Computed values

Crystal  Symmetry  System  Functional  Remark  Result  measured
Cd2NiO2(OH)2  R-3m  -  r²SCAN  -  E_form -1.1 eV atom⁻¹  -
DyYbHf  P312  -  r²SCAN  4f moments left out; the magnetic order is undecided  net spin moment 0.0 μB/atom  -
ZnCO3·5H2O  P-1  -  the RPA on the volume (on r2SCAN's orbitals)  -  equilibrium volume V0 within the random phase approximation (RPA) 7.91 A^3/atom  -
BaCO3  R-3c  -  r²SCAN  -  B0 57 GPa  BaCO3 (Pnma): bulk modulus 50.4 GPa (high-pressure X-ray diffraction)
Sc3MgSi  P21/c  -  r²SCAN  the magnetic order is undecided  largest atomic magnetic moment 0.47 Bohr magnetons; magnetization 0.08 T; modulus of the electron spin polarization P(EF) 4 %; E(lowest non-FM order) − E(FM) 0.0 meV per magnetic atom  -
NbSiO4  P1  -  r²SCAN  -  theoretical smallest direct band-gap energy Eg,dir 0.22 eV  -
nickel(II) sulfate (NiSO4)  Cmcm  (112) facet  r2SCAN+U  -  ionisation energy 7.9 eV  -
cobalt monosilicide (CoSi)  P2_1/c  (10-4) facet, non-spin-polarized  r²SCAN  -  vacuum work function 4.9 eV  CoSi (P213): work function 4.87 eV (polycrystal)